With r²SCAN+rVV10, we obtain for orthorhombic gold oxide AuO2 in Fmmm (under biaxial strain of +1.5% in the (001) plane) a volume of 15.9 Å³/atom.
Calculations on YZr4Ni5Sn5 in R3m with GGA-PBE yield a volume of 19.9 Å³/atom.
With optB88-vdW, we obtain for orthorhombic tungsten molybdenum rhenium sulfide WMo2ReS8 in Pmm2 (+0.75% [001] uniaxial strain) a volume of 18.5 Å³/atom.
Calculations on rock-salt SnAs in Fm-3m with optB86b-vdW yield a volume of 24.0 Å³/atom.
Calculations on orthorhombic gold bismuth fluoride AuBiF4 in Cmmm with PBE+D3(BJ) yield a volume of 19.4 Å³/atom.
Calculations on trigonal Ag-Au-Sn compound Ag2AuSn in P3m1 (under biaxial strain of +1% in the (0001) plane) with GGA-PBEsol yield a volume of 18.9 Å³/atom.
Calculations on orthorhombic strontium zirconium titanium oxide Sr2ZrTiO6 in Pmm2 with r²SCAN yield a volume of 13.3 Å³/atom.
With r²SCAN, we obtain for rhombohedral K2HN in R3m a volume of 20.5 Å³/atom.
With MACE-MPA-0 (machine-learned potential), we obtain for KLaGeO4 in P4/nmm a volume of 14.2 Å³/atom.
With SevenNet-l3i5 (machine-learned potential), we obtain for cubic Mn-Ag-Sn compound MnAg2Sn in Fm-3m a volume of 18.8 Å³/atom.
With WC, we obtain for orthorhombic potassium lanthanum hafnium oxide KLaHf2O6 in Amm2 a volume of 13.7 Å³/atom.
With r²SCAN, we obtain for alpha-MgSO4 a volume of 11.4 Å³/atom. When MgSO4 (Cmcm) is measured, the volume is 10.96 Å³/atom (4 K, diffraction).
Calculations on tetragonal lead tin germanide Pb2SnGe in P-4m2 (-3% [110] uniaxial strain) with LAK yield a volume of 38.1 Å³/atom.
Calculations on triclinic platinum tin phosphide PtSn3P2 in P1 (under biaxial strain of -2.4% in the (001) plane) with PET-MAD-S 1.6 (machine-learned potential) yield a volume of 22.5 Å³/atom.
Calculations on trigonal indium gallium phosphide In2GaP3 in P3m1 (under biaxial strain of +1% in the (0001) plane) with GGA-PBE yield a volume of 24.9 Å³/atom.
With GGA-PBEsol, we obtain for monoclinic ZrSiO4 in P21 a volume of 10.0 Å³/atom. Experimentally, ZrSiO4 (I41/amd) has a volume of 10.95 Å³/atom (diffraction).
With GGA-PBEsol, we obtain for monoclinic Au2Ga2SbBi3 in Pm a volume of 24.8 Å³/atom.
With r²SCAN, we obtain for rhombohedral zirconium niobium carbide ZrNbC2 in R-3m a volume of 12.1 Å³/atom.
Calculations on TiO2-II in Pbcn (-1.2% biaxial strain in the (010) plane) with Buckingham (force field) yield a volume of 9.9 Å³/atom. In experiments on unstrained TiO2 (P42/mnm), the volume is 10.39 Å³/atom (300 K, diffraction).
Calculations on trigonal MoSSe in P3m1 with GFN1-xTB (tight binding) (remark: doubtful: it relaxed to a cell whose proportions differ from the given one's by over 8%) yield a volume of 19.0 Å³/atom.
Calculations on hP12-WB2 (under biaxial strain of -1% in the (10-10) plane) with GGA-PBE yield a volume of 9.1 Å³/atom. In experiments on unstrained WB2 (P63/mmc), the volume is 8.91 Å³/atom (diffraction).
Calculations on orthorhombic zirconium vanadium tantalum silicide ZrV2TaSi8 in C222 with GGA-PBE yield a volume of 14.3 Å³/atom.
Calculations on orthorhombic barium zirconium telluride BaZrTe6 in Amm2 (under biaxial strain of -3% in the (001) plane) with PBE+D3(BJ) yield a volume of 29.0 Å³/atom.
Calculations on rhombohedral Au-Ag compound AuAg3 in R-3m with GGA-PBEsol yield a volume of 16.7 Å³/atom.